Calculated properties

formula	space group	case	measured	functional	remark	result
RbNbO3	R3m	-	-	r²SCANh	-	computed minimum direct energy gap 4.420 eV
rhombohedral ordered Ga₀.₈₇₅Al₀.₁₂₅As₀.₈₇₅P₀.₁₂₅	R3m	-	-	r²SCANh+SOC	-	computed minimum direct energy gap 1.564 eV
monoclinic BiSbSTe₂	Cm	+2% uniaxial strain along [010], other dimensions held	-	LDA	-	computed minimum direct energy gap 0.353 eV
monoclinic Ti₂HgI₂Br₂	C2/m	-	-	HSE06	doubtful: it relaxed to a cell whose proportions differ from the given one's by over 8%	computed minimum direct energy gap 0.507 eV
Li2NaAuO	P4/mmm	-	-	r²SCAN	-	computed minimum direct energy gap 1.656 eV
wurtzite aluminum antimonide	-	-0.75% biaxial strain in the (0001) plane	unstrained AlSb (zincblende, F-43m): smallest direct gap = 2.39 eV (0 K)	HSE06	-	computed minimum direct energy gap 1.728 eV
GaAlS2Se	Cm	-	-	PBEsol	-	computed minimum direct energy gap 1.909 eV
spinel zinc gallate	-	-1.5% uniaxial strain along [111]	-	LC-ωPBE	-	computed minimum direct energy gap 10.09 eV
tetragonal Cd₂GeS₄	I-4	-	-	r²SCAN	-	computed minimum direct energy gap 2.208 eV
tetragonal Cu₂HgSiSe₄	I-42m	-4.5% biaxial strain in the (001) plane	-	HSE06	-	computed minimum direct energy gap 1.288 eV; E_strain 23.86 meV per atom; ⟨σ∥⟩ (tension positive) -3.868 GPa
tetragonal ordered AgIn₀.₅Al₀.₅Te₂	I-4	-	-	HSE12+SOC	-	computed minimum direct energy gap 1.513 eV
rhombohedral ScAuO₂	R-3m	-	-	mBJ	-	computed minimum direct energy gap 2.631 eV
orthorhombic tin dioxide	Pbca	+1.5% biaxial strain in the (001) plane	SnO2 (P42/mnm): band gap = 3.7 eV (n-type)	optPBE-vdW	-	computed minimum direct energy gap 0.361 eV
tetragonal ordered Sc₀.₂₅In₀.₂₅Al₀.₅N	P-4m2	+1.2% biaxial strain in the (100) plane	-	LDA	-	computed minimum direct energy gap 1.833 eV
orthorhombic gallium tantalate	Cmmm	+3% uniaxial strain along [010], other dimensions held	-	DD-RSH-CAM	-	computed minimum direct energy gap 4.664 eV
hexagonal TeAsCl	P6₃mc	+2.4% uniaxial strain along [1-100], other dimensions held	-	rVV10	-	computed minimum direct energy gap 0.800 eV
In3AsS3	Cm	-	-	RS-DDH	-	computed minimum direct energy gap 1.366 eV
cubic CsHgCl₃	-	-	-	M06-SX	doubtful	computed minimum direct energy gap 2.398 eV
orthorhombic B₃N₂P	C222	at 3 GPa	-	mTASK	-	computed minimum direct energy gap 1.921 eV
PbSn2ZnS4	Cm	+3% biaxial strain in the (100) plane	-	PBEsol+U	-	computed minimum direct energy gap 1.183 eV
rhombohedral ordered MgSe₀.₅Te₀.₅	R-3m	at 2 GPa	-	MGGAC	-	computed minimum direct energy gap 2.534 eV
tetragonal ordered Mg₀.₅Zn₀.₅O	I4₁/amd	-	Mg0.5Zn0.5O (alloy, P63mc): band gap = 4.5 eV (film)	TPSSh	-	computed minimum direct energy gap 4.118 eV
rhombohedral Ca₂AuAs	R3m	on the lattice of Ba2AuAs	-	HSE06	-	computed minimum direct energy gap 1.681 eV
orthorhombic Li₃Ti₃Ir₃SnSi₂	Imm2	+2.25% biaxial strain in the (100) plane, other dimensions held	-	DSH	-	computed minimum direct energy gap 1.758 eV